At the LDA+U level, MgVI4 (C2/m) (parallel spins) shows a highest spin moment of any atom of 2.759 μ_B.

At the DFT-HSE06 level, Mg2FeO4 (Cmmm) (parallel spins) shows a highest spin moment of any atom of 2.046 μ_B.

At the HSE12s level, Fe4Co4SiGe3 (Cc) shows a highest spin moment of any atom of 3.301 μ_B.

At the OFR2 level, NiRhF6 (P-3) shows a highest spin moment of any atom of 1.592 μ_B.

According to r2SCAN+rVV10, Ni2V2O7 (C2/c) (remark: not the ground state) has a highest spin moment of any atom of 1.630 μ_B.

According to HSE06+D3(BJ), VPtS2Se2 (Pm) (using the TaPtS2Se2 cell parameters) has a highest spin moment of any atom of 1.296 μ_B.

According to rev-vdW-DF2, V2MoSe6 (P-6m2) has a highest spin moment of any atom of 0.834 μ_B.

According to DFT-HSE06, CrSO4 (C2/c) has a highest spin moment of any atom of 3.704 μ_B and a median ħω of optical transitions of 13.79 eV.

According to r2SCANh, Na2MnF6 (P-31m) (spins alternating (11-20) planes) has a highest spin moment of any atom of 2.620 μ_B and a ΔE vs. FM start of -0.08 meV per Mn atom.

At the PBEsol+U level, VSnO4 (I41md) (spins parallel) shows a highest spin moment of any atom of 0.996 μ_B.

According to DFT-r2SCAN, K6Fe2O5 (Cm) (+1.6% strain along the [001] axis, no transverse cell relaxation) has a highest spin moment of any atom of 3.458 μ_B, a strain energy of 0.519 meV per atom and an applied uniaxial stress (σ > 0 for tension) of 0.733 GPa.

According to DFT-PBEsol, Mg2Mn2S3Se (Cm) has a highest spin moment of any atom of 4.082 μ_B.

At the DFT-HSE06 level, VPd5Te (P4/mmm) (uniaxially strained by -0.75% along [001]) shows a highest spin moment of any atom of 1.944 μ_B.

According to PBEsol+SOC, OsCuC5N6O (I4mm) has a highest spin moment of any atom of 0.638 μ_B and a maximum magnitude of the site-projected orbital moment of 0.106 μ_B.

According to LDA+U, KMnVF6 (P312) (-1% biaxial strain in the (0001) plane) has a highest spin moment of any atom of 4.661 μ_B.

At the DFT-HSE06 level, Pb2FeTaO6 (P4/mmm) (remark: not the ground state) shows a highest spin moment of any atom of 4.258 μ_B. In the lab, Pb2FeTaO6 (alloy, R3m) shows an ordered moment of 3.08 μB (for Fe, 10 K, neutron powder diffraction).